Crystal	Case	Method	Bulk modulus K [GPa]	lab value
B2 cobalt monoaluminide	at 9 gigapascals	PET-OMAD-S (machine-learned potential)	220	CoAl (Pm-3m) at ambient pressure: bulk modulus 162 GPa